DFT results

famatinite-type In3GaAs4 [I-42m], +3% uniaxial strain along [001] by DFT-r2SCAN (remark: doubtful: the gap is so narrow that the bands may be crossed or inverted) => theoretical band gap 0.1 eV [measured: unstrained In0.75Ga0.25As (alloy, F-43m): band gap 0.57 eV (12 K, band-to-band photoluminescence peak)]
MnCoP [#189] by DFT-r2SCAN => volume 11 Å³ per atom [measured: MnCoP (Pnma): volume 11.68 Å³/atom (diffraction)]
W2VCr2N5 [#160] by DFT-r2SCAN (remark: doubtful: it includes the strain energy of another functional's geometry) => formation energy -0.5 eV per atom
CoOBr [#59] by DFT (LDA) => density of states within about 0.2 eV of the Fermi level 0.440 states/eV per atom